First-principles data

| Compound | Symmetry | System | Functional | Calculated smallest direct gap [eV] | measured |
|---|---|---|---|---|---|
| In2Ga2P3As | No. 160 | (0001) biaxial strain, ε = +3% | PBE+D3(BJ) | 0.167 | - |
| 6H-zinc(II) selenide | - | -1.5% [1-100] uniaxial strain | HSE06+D3(BJ) | 2.499 | unstrained ZnSe (F-43m): band gap 2.71 eV (298 K) |
| Ga4Br7 | No. 166 | - | DFT (r2SCAN) | 2.446 | - |
| Sr2TiSnO6 | P4/mbm | - | TPSS | 2.056 | - |
| aluminium hydride (AlH3) | No. 58 | (010) biaxial strain, ε = -4.5% | DFT (PBEsol) | 3.489 | unstrained AlH3 (R-3c): optical gap 3.72 eV (powder, UV-vis diffuse reflectance absorption edge) |
| SiC7 | No. 215 | (001) biaxial strain, ε = +1.6% | hybrid DFT (HSE06) | 3.605 | - |
| 3C-aluminium nitride | - | - | DFT (PBE) | 4.135 | AlN (F-43m): smallest direct gap 5.93 eV (film, spectroscopic ellipsometry) |
| BaPbHf2O6 | P4/mmm | at 7.5 GPa | r2SCAN+rVV10 | 4.213 | - |
| Hf2Zr3O10 | No. 166 | - | DFT (PBE) | 3.695 | - |
| Ga2AlAs3 | No. 119 | +3% [110] uniaxial strain | GW (G₀W₀@PBE) | 1.208 | - |
| YInGa6N8 | C2/m | - | r2SCAN+D3(BJ)-ATM | 0.325 | - |
| WMo3Se2Te6 | P3m1 | +1.5% uniaxial strain along [0001] | HSE06@PBE | 1.371 | - |
| GaAl7P8 | No. 6 | [010] axis strained by +2%, remaining dimensions unchanged | hybrid DFT (HSE06) | 2.385 | - |
| Al3PAs2 | No. 156 | at a pressure of 4 GPa | GW (G₀W₀@LDA) | 2.818 | - |
| Mg4NSbI2 | No. 119 | - | MS2 | 0.338 | - |
| WSSe | No. 164 | - | PBE+D3(BJ) | 1.714 | WSSe (alloy, P63/mmc): optical gap 1.77 eV (1 layer, micro-photoluminescence peak) |